First-principles data

crystal & symmetry & system & functional & result & experimental value \\
\hline
calcium scandium oxide Ca3Sc4O9 & Amm2 & - & a search for hops corrected in HSE06 (with a learned potential, which alone relaxed some or all structures) & HSE06 diffusion barrier for interstitial copper along the most favourable path 1.87 eV & - \\
(0001)-oriented C6Ge2Ti3Zr4 surface & P6_3/mmc & - & r²SCAN & surface formation energy 1.28 J m⁻² & - \\
AlAsO3 & P6_322 & - & HSE & calculated energy band gap 4.98 eV & - \\
barium zirconium nitride BaZr2N3 & P-3m1 & (01-13) surface & r²SCAN & work function φ 2.29 eV & - \\
BaSrPd4Si4 & P4/mmm & - & r²SCAN & elastic shear modulus 36 GPa; modulus of elasticity in tension 91 GPa & - \\
thallium aluminum tungsten oxide TlAlW2O8 & P-3m1 & - & HSE & calculated minimum direct band gap 5.94 eV; calculated band gap in the presence of spin-orbit coupling 5.73 eV & - \\
lithium beryllium vanadium oxide LiBeVO4 & R3 & - & r²SCAN & cell volume per atom 10.9 Å³ per atom & - \\
Mg2Cu & Fddd & - & r²SCAN & formation energy per atom -0.10 eV/atom & formation enthalpy = -26.4 kJ/mol (powder, solution calorimetry in liquid tin) \\